According to DFT (LDA), Cd2LaZn3 in P6/mmm (on the lattice of Mg2LaZn3) has a mean density of states in a window of roughly ±0.2 eV centred on EF of 0.403 states/eV per atom.
According to DFT (r2SCAN), orthorhombic GeO2 (germanium(IV) oxide) in Pna21, no. 33 has a calculated minimum direct energy gap of 4.398 eV. When GeO2 (rutile, P42/mnm) is measured, the band gap is 4.68 eV (10 K, optical absorption).
According to HSE03, Ru2PtNi in Cmmm has a softest optical mode frequency at q = 0 (negative if unstable) of 48.05 cm⁻¹.
At the DFT (PBEsol) level, orthorhombic Li2PbGeSe2S2 in Fmm2, no. 42 (remark: without LO-TO splitting) shows a maximum zone-center phonon frequency (no LO-TO splitting) of 378 cm⁻¹.